compound  space group  system  functional  remark  result  observed
MgRuO4  P2/c, #13  -  HSE  -  calculated bandgap 0.00 eV  -
ZnIn5As5Sb  Fmm2  middle pair  r²SCAN  doubtful: the reference from which the result counts may be unsound  pair interaction energy (negative = attractive) -0.048 eV  -
Bi3S4  R-3m, #166  -  HSE06+D3(BJ)  -  density of states N(E) averaged over approximately EF ± 0.2 eV 0.295 states/eV per atom  -
NiGa2O4  I41/amd, #141  Pb at the Ga position, substitution level 1/8  BEEF-vdW  doubtful: it includes the strain energy of another functional's geometry  substitution energy E_sub 3.23 eV  -
ordered MgHf0.5Zr1.5N3  C2/m, #12  -  r²SCAN  -  atomic volume 11.5 Å³/atom  -
Cu2ZnSiSe4  Pmn21  Ni substituting for Cu, 1 in 8  HSE  -  substitution energy E_sub -0.09 eV  -
SrMgAgAl2(010) slab  Imm2, #44  4.5 Å thick film  HSE  -  calculated bandgap 0.00 eV  -
Ti3Rh4Au(10-10) slab  R-3m, #166  6.3 Å thick film  HISS  doubtful: it includes the strain energy of another functional's geometry  E_surf 2.20 J/m²  -
Pt2NiCuAl6  P3m1  -  GGA-PBEsol  -  heat of formation -0.72 eV atom⁻¹  -
Ca3Ir4Sn4  I-42m, #121  Sb at the Sn position, substitution level 1/12  BEEF-vdW  -  density of states N(E) averaged over approximately EF ± 0.4 eV 0.451 states/eV per atom  -
LiAlSe2  Pna21, #33  -  DD-r2SCANH  -  calculated largest energy gap near the Fermi level 5.043 eV; calculated HOMO-LUMO energy gap ΔEHL 5.043 eV  band gap = 3.6 eV (powder, optical band gap)
GeBiSbTe4  P2, #3  neutral Sb interstitial, 28-atom host supercell, chemical potentials taken from the elemental phases  GGA-PBEsol  -  energy of formation -0.18 eV  -
Zr3Ti2Ag  P4/mmm  (110) surface, 10.8 Å film  HSE  doubtful: it includes the strain energy of another functional's geometry  E_surf 1.63 J/m²  -
HfAuAl  P31m, #157  neutral He at an interstitial site, simulation box of 27 atoms  r²SCAN  -  density of states N(E) averaged over approximately EF ± 0.4 eV 0.362 states/eV per atom  -
MnPt7Ge2  I4/mmm, #139  -  HSE  -  calculated bandgap 0.00 eV  -
ordered Zr0.5Ti0.5NbNi2Si4  I4mm, #107  -  MS-PBEl  -  density of states N(E) averaged over approximately EF ± 0.4 eV 0.610 states/eV per atom  -
Fe13Si3  Pm-3m  neutral Si vacancy, 32-atom cell  PBEsol+DMFT  -  largest lasting magnetic moment of any d shell in the paramagnetic regime 2.127 μ_B; highest instantaneous on-site magnetic moment of the d electrons 2.469 μ_B  -
CaIrGaAl(11-20) slab  R3m, #160  4.3 Å thick film  HSE  -  calculated bandgap 0.00 eV  -
PtNi3CuAl3  P4mm  Rh substituting for Pt, 1 in 4  TM  doubtful: it includes the strain energy of another functional's geometry  substitution energy E_sub 0.08 eV  -
Hf9In2Al  P4/mmm, #123  neutral Al-on-In antisite, simulation box of 24 atoms  HSEsol  -  density of states N(E) averaged over approximately EF ± 0.4 eV 0.665 states/eV per atom  -
Al7As6Sb  R3m, #160  neutral H at an interstitial site, 42-atom host supercell, chemical potentials taken from the elemental phases  GGA-PBEsol  -  energy of formation 1.17 eV  -
Ca2IrPd3Ga4  C222, #21  Sn at the Ga position (site 1 of 3), substitution level 1/12  r2SCAN+SOC  doubtful: it includes the strain energy of another functional's geometry  substitution energy E_sub 0.32 eV  -
Pd2CoNi3Sn8  P1, #1  -  MACE-MPA-0 (machine-learned potential)  -  heat of formation -0.29 eV atom⁻¹  -
ordered Hf0.6Zr0.4Se2  -  2D form  r²SCAN  -  electron affinity (EA) 5.05 eV  -